DFT results

compound; space group; case; method; calculated smallest valence-to-conduction band gap at the same k-point [eV]; expt.
perovskite-type rubidium niobate; Amm2, no. 38; -; GW (G₀W₀@PBE); 4.372; -
GeSb2SeTe3; -; nanosheet, uniaxially strained by +1% along a shortest lattice vector, transverse dimensions unchanged; hybrid DFT (HSE06); 0.693; -
CsInCl2; Cmcm, no. 63; -; hybrid DFT (HSE06); 2.691; -
sodium lanthanum titanate (NaLaTi2O6); P4/mmm, no. 123; (110)-plane biaxial strain: +2%; HSE03; 3.200; -
CaZnO2; I4_1/amd, no. 141; -; DFT (PBEsol); 3.101; -
Hf2SnGeO8; Immm, no. 71; (001)-plane biaxial strain: -2.4%; DFT (PBE); 2.278; -
GaAlAsSb; P3m1, no. 156; -; HSE06@PBE; 0.741; -
PbMgFeH6; F-43m, no. 216; external pressure of 8 GPa; DFT (PBEsol); 0.336; -
AlSiGeTaO8; I-4m2, no. 119; (001)-plane biaxial strain: +1%; PW91; 3.983; -
In3P2As; Pmm2, no. 25; (001)-plane biaxial strain: -2%; DFT (r2SCAN); 0.685; -
SnSi7; P-43m; -1% biaxial strain in the (001) plane; GW (G₀W₀@PBE); 0.567; -
Ga3AlN4; P3m1, no. 156; +2.4% shear deformation between [0001] and [1-100]; DFT (PBEsol); 2.129; Ga3AlN4 (alloy, P63mc): band gap = 3.95 eV (film, 106 nm, 300 K, spectroscopic ellipsometry)
ScBN2; P3m1; -; DFT (PBE); 2.099; -
Ga5P3As2; R3m, no. 160; (0001)-plane biaxial strain: -2.25%; GW (G₀W₀@PBE); 1.803; GaP0.6As0.4 (alloy, F-43m): smallest direct gap = 2.16 eV (polycrystal, 1e+17 carriers per cm³, 300 K, electroreflectance)
AlInN2; R-3m, no. 166; -; hybrid DFT (HSE06); 3.579; Al0.5In0.5N (alloy, wurtzite, P63mc): optical gap = 2.56 eV (film, sputtered on sapphire, degenerate n-type 10^20-10^21 cm-3, Burstein-Moss shifted)
Ga5AlN6; Cm, no. 8; (010)-plane biaxial strain: +1.6%; HSE06@PBE; 3.073; -